DFT results

Crystal & Symmetry & Case & Theory & Result & lab value \\
\hline
Ba-Ni compound Ba₂Ni₁₇ & R3̄m, rhombohedral & double counting: fixed, bands: pbesol, kelvin: 600 & PBEsol+DMFT at 600 K with a fixed double counting, paramagnetic & DMFT spectral gap in the paramagnetic state 0.0 eV; DMFT mass enhancement 1/Z 2.01; linear specific-heat coefficient γ (DMFT, per f.u.) 231.4 mJ/(mol K²); largest long-time local moment (z component, paramagnetic DMFT) 0.34 μB; maximum instantaneous local moment along a single axis (DMFT) 1.02 μB & - \\
ScBeON & Pca2₁, orthorhombic & - & AFQMC on cohesion (against r²SCAN) & cohesive energy correction ΔE_coh from AFQMC -0.13 eV/atom & - \\
Ga7B3 & C2/m & - & r2SCAN meta-GGA & calculated density 5.17 g/cc; energy relative to competing phases 78 meV per atom; atomization energy per atom 3.77 eV/atom; N(EF) 0.16 per eV per atom & - \\
C₅N & R3̄c, rhombohedral & - & r²SCAN+rVV10 & average volume per atom 9.5 Å^3/atom & - \\
calcium ruthenium oxide (Ca₂RuO₅) & P1̄, triclinic & - & r2SCAN meta-GGA & net spin moment 0.00 μ_B/atom & - \\
α-V₂O₅ & - & - & r²SCAN+rVV10 & ΔHf -2.49 eV/atom & formation enthalpy = -373 kcal/mol (298 K) \\
gallium oxide (Ga₂O₃) & Immm, orthorhombic & - & r2SCAN meta-GGA & average volume per atom 10.2 Å^3/atom & Ga2O3 (C2/m): volume = 10.44 Å³/atom (273 K, diffraction) \\
Zr-Co-Ag compound ZrCo₂Ag & Fm3̄m, cubic & - & r2SCAN meta-GGA & computed band gap 0.00 eV & - \\